SevenNet-0 (machine-learned potential) predicts that ordered Hf0.5Zr0.25Ti0.25PdGe2 (No. 107) has a bulk modulus B of 126 GPa.
rev-vdW-DF2 predicts that TlCl3 (No. 12) has a bulk modulus B of 14 GPa.
PET-OMat-S (machine-learned potential) gives ZnAg2Cl4 (No. 82) a bulk modulus B of 11 GPa.
SevenNet-l3i5+D3(BJ) (machine-learned potential) gives PdRbCsSe2 (No. 12) a bulk modulus B of 29 GPa.
DFT (PBEsol) predicts that CrMoNb6 (No. 139) has a bulk modulus B of 200 GPa.
HISS+SOC predicts that ordered Sn0.125Si0.875C (No. 25) has a bulk modulus B of 231 GPa.
DFT (PBEsol) gives YTi2Rh3 (P4/mmm) a bulk modulus B of 161 GPa.
SevenNet-l3i5 (machine-learned potential) predicts that SnSc2N (No. 166) has a bulk modulus B of 107 GPa.
PET-OMat-S (machine-learned potential) predicts that CdZn4Se2Te3 (R3m) has a bulk modulus B of 43 GPa.
EAM (force field) predicts that Ag3Cu2Pt (No. 8) (remark: doubtful: it relaxed to a cell whose proportions differ from the given one's by over 8%) has a bulk modulus B of 135 GPa.
MACE-MPA-0 (machine-learned potential) predicts that NiLuYbBaO5 (No. 44) has a bulk modulus B of 120 GPa.
PET-OMat-S (machine-learned potential) predicts that Rh4Co3FeAs8 (No. 8) has a bulk modulus B of 149 GPa.
HSE06 hybrid DFT gives Y4GeBiTe2 (P2/m) a bulk modulus B of 63 GPa.
SevenNet-l3i5 (machine-learned potential) predicts that rock salt VN has a bulk modulus B of 326 GPa. In the lab, VN (Fm-3m) shows a bulk modulus of 267.7 GPa (film, from elastic constants measured by line-focus acoustic microscopy).
r2SCAN meta-GGA gives Y3C (No. 71) a bulk modulus B of 58 GPa.
DFT (PBEsol) predicts that V8N (No. 136) has a bulk modulus B of 218 GPa.